First-principles data

rev-vdW-DF2 predicts that AgGaSe₂ in P4̄m2, tetragonal (remark: without LO-TO splitting) has a highest phonon wavenumber at q = 0 (without LO–TO splitting) of 226 cm^-1. As measured, AgGaSe2 (I-42d) has a highest zone-centre phonon of 254.8 cm⁻¹ (Raman scattering).
r²SCAN gives Cd₂Hg₂ZnS₅ in R3m, rhombohedral (remark: without LO-TO splitting) a highest phonon wavenumber at q = 0 (without LO–TO splitting) of 320 cm^-1.
rev-vdW-DF2 predicts that 1T-TaSe₂ (+1% uniaxial strain along [1-100]) (remark: without LO-TO splitting) has a highest phonon wavenumber at q = 0 (without LO–TO splitting) of 258 cm^-1.
r²SCAN predicts that Al₅P₂As₂Sb in I4̄m2, tetragonal (remark: without LO-TO splitting) has a highest phonon wavenumber at q = 0 (without LO–TO splitting) of 435 cm^-1.
PET-OMAD-S (machine-learned potential) predicts that KIrO₂ in P6₃/mmc, hexagonal (remark: without LO-TO splitting) has a highest phonon wavenumber at q = 0 (without LO–TO splitting) of 531 cm^-1.
PBEsol gives Ta2Ti5 in I4/mmm (remark: without LO-TO splitting) a highest phonon wavenumber at q = 0 (without LO–TO splitting) of 245 cm^-1.
HISS predicts that Zn3Al in P-6m2 (remark: without LO-TO splitting) has a highest phonon wavenumber at q = 0 (without LO–TO splitting) of 176 cm^-1.
HISS predicts that post-perovskite MgSiO₃ (+1.12% shear strain between [010] and [100]) (remark: without LO-TO splitting) has a highest phonon wavenumber at q = 0 (without LO–TO splitting) of 866 cm^-1. In experiments on unstrained MgSiO3 (R-3), the highest zone-centre phonon is 802 cm⁻¹ (powder, 293 K, Raman spectroscopy).
r²SCAN gives Ge₃HfO₈ in C2/m, monoclinic (remark: without LO-TO splitting) a highest phonon wavenumber at q = 0 (without LO–TO splitting) of 836 cm^-1.
LDA predicts that PbSnSe2 in P4/mmm (-1.6% biaxial strain in the (001) plane) (remark: without LO-TO splitting) has a highest phonon wavenumber at q = 0 (without LO–TO splitting) of 108 cm^-1.
r²SCAN predicts that Sr₃Ag₂Mg₂P₄ in P3̄m1, trigonal (+1% biaxial strain in the (10-10) plane) (remark: without LO-TO splitting) has a highest phonon wavenumber at q = 0 (without LO–TO splitting) of 339 cm^-1.
r²SCAN gives Sn₅S₂Se₂Te in R3m, rhombohedral (remark: without LO-TO splitting) a highest phonon wavenumber at q = 0 (without LO–TO splitting) of 218 cm^-1.